Simulation summary

orthorhombic HfNb2B4 (Immm) was studied in DFT-r2SCAN, where its surface energy of the easiest face's energetically favored termination at the upper limit of the B chemical potential equals 3.38 J m-2.

The (10-11) face of hexagonal Cs6K3AlSb4 (P63/mmc) was studied in r²SCAN+rVV10, where its specific surface energy equals 0.34 J m-2.

Within RPBE, the (110) surface of CuBS2 (I-42d) is found to have a RPBE-calculated adsorption energy E_ads for CO of -0.45 eV.

rhombohedral Zr3O (R32) was studied in DFT-r2SCAN, where its mass per unit volume equals 6.69 g/cm^3, its energy relative to competing phases equals -12 meV/atom, its energy of cohesion equals 6.50 eV atom⁻¹ and its electronic density of states at the Fermi level N(E_F) equals 0.37 per eV per atom.

Within r²SCAN+rVV10, a neutral copper monovacancy in monoclinic Cu2PdTe6 (P21/c) is found to have a vacancy-induced Δμ_tot of 0.00 μ_B.

Experimentally, Cs4CdAs14 (P21/c) has a volume of 33.59 Å³/atom (200 K, diffraction). monoclinic Cs4CdAs14 (P21/c) was studied in r²SCAN+rVV10, where its V/N equals 33.5 A^3/atom.

tetragonal Zn2GeS4 (I-42m) was studied in PBEsol's harmonic phonons, and in part a learned potential's expansion of a structure that it relaxed and DFT didn't, where its band-gap ZPR equals -148 meV, its E_g(300 K) − E_g(static) equals -287 meV and its slope of E_g(T) at T ≈ 300 K equals -0.710 meV/K.

Within DFT-r2SCAN, the (010) face of monoclinic SrCa7Zn8O16 (Cm) is found to have a specific surface energy of 1.47 J m-2.